First-principles data

DFT-PBEsol gives hexagonal ordered Sn₁.₅Ge₀.₅C in P6₃mc an a-axis length of 3.754 Å, a lattice constant c of 19.22 Å, a crystal density of 6.410 g/cc, a mean nearest-neighbour (NN) spacing of 2.260 Å, a smallest first-neighbour distance of germanium of 2.518 Å and a longest Ge–neighbour distance in the first coordination sphere of 2.638 Å. PBE+U predicts that orthorhombic V₂SrP₂O₁₀ in Fdd2 has an a-axis length of 11.97 Å, a b lattice parameter of 16.23 Å and a lattice constant c of 7.365 Å. Experiment gives it a = 11.992, b = 15.932, c = 7.222 Å (293 K, diffraction, on the paper's own axes). DFT (r2SCAN) predicts that CuGaSiO4 in I212121 (at 3 GPa) has an a-axis length of 6.638 Å, a b lattice parameter of 6.770 Å, a lattice constant c of 6.887 Å, a crystal density of 4.836 g/cc and a mean nearest-neighbour (NN) spacing of 1.712 Å. DFT-PBEsol predicts that AlB2-type HfB2 in P6/mmm (+3% uniaxial strain along [0001]) has an a-axis length of 3.109 Å, a lattice constant c of 3.553 Å, a crystal density of 11.17 g/cc, a mean nearest-neighbour (NN) spacing of 2.039 Å, a smallest first-neighbour distance of boron of 1.795 Å and a longest B–neighbour distance in the first coordination sphere of 1.795 Å. When unstrained HfB2 (AlB2 type, P6/mmm) is measured, a = 3.142, c = 3.477 Å. When unstrained HfB2 (hexagonal, P6/mmm) is measured, the density is 10.96 g/cm³. DFT-PBE predicts that orthorhombic ordered NiGe₀.₅Si₀.₅ in Pmc2₁ (-0.5% biaxial strain parallel to (010)) has an a-axis length of 3.393 Å, a b lattice parameter of 5.777 Å, a lattice constant c of 5.272 Å, a crystal density of 7.010 g/cc, a mean nearest-neighbour (NN) spacing of 2.315 Å and a smallest first-neighbour distance of silicon of 2.287 Å. DFT (r2SCAN) gives Pb3Cd3S2Se4 in P4mm (-1.6% biaxial strain in the (110) plane) an a-axis length of 4.184 Å, a lattice constant c of 17.11 Å, a crystal density of 7.423 g/cc, a mean nearest-neighbour (NN) spacing of 2.750 Å, a smallest first-neighbour distance of lead of 2.800 Å and a lattice strain Δd/d0 of the (110) planes of 0.645 %. DFT-PBEsol predicts that rhombohedral BiSb in R3m (+4.5% biaxial strain parallel to (112̄0)) has an a-axis length of 4.557 Å, a lattice constant c of 11.88 Å, a crystal density of 8.000 g/cc, a mean nearest-neighbour (NN) spacing of 3.014 Å, a smallest first-neighbour distance of antimony of 3.014 Å and a longest Sb–neighbour distance in the first coordination sphere of 3.652 Å. Experimentally, unstrained BiSb (R-3m) has a density of 8.392 g/cm³ (284.15 K, specific gravity of Bi-Sb alloy). DFT-PBE gives TiMoN2 in P-6m2 an a-axis length of 2.868 Å, a lattice constant c of 5.582 Å, a crystal density of 7.173 g/cc, a mean nearest-neighbour (NN) spacing of 2.156 Å, a smallest first-neighbour distance of molybdenum of 2.146 Å and a longest Mo–neighbour distance in the first coordination sphere of 2.146 Å. DFT (r2SCAN) gives rhombohedral Ni₄CoSi₁₀ in R3̄m an a-axis length of 3.787 Å, a lattice constant c of 46.39 Å, a crystal density of 4.968 g/cc, a mean nearest-neighbour (NN) spacing of 2.299 Å, a smallest first-neighbour distance of nickel of 2.301 Å and a longest Ni–neighbour distance in the first coordination sphere of 2.371 Å. DFT-PBE gives 2H-GaAs an a-axis length of 4.050 Å, a lattice constant c of 6.672 Å, a crystal density of 5.069 g/cc, a mean nearest-neighbour (NN) spacing of 2.484 Å, a smallest first-neighbour distance of gallium of 2.484 Å and a longest Ga–neighbour distance in the first coordination sphere of 2.496 Å. Measurements on it find a = 3.989, c = 6.564 Å (powder). Measurements on GaAs (zincblende, F-43m) find a density of 5.316 g/cm³ (300 K). DFT-PBE predicts that monoclinic Cu₆SbAsS₈ in Pm has an a-axis length of 6.253 Å, a b lattice parameter of 7.557 Å, a lattice constant c of 6.549 Å, a crystal density of 4.478 g/cc, a mean nearest-neighbour (NN) spacing of 2.307 Å and an angle between the a and c axes of the conventional cell of 90.11 °. DFT-PBE predicts that monoclinic CoFe₆ in C2/m (+1.6% biaxial strain parallel to (001)) has an a-axis length of 16.59 Å, a b lattice parameter of 4.084 Å, a lattice constant c of 2.442 Å, a crystal density of 7.954 g/cc, a mean nearest-neighbour (NN) spacing of 2.442 Å and a smallest first-neighbour distance of iron of 2.442 Å.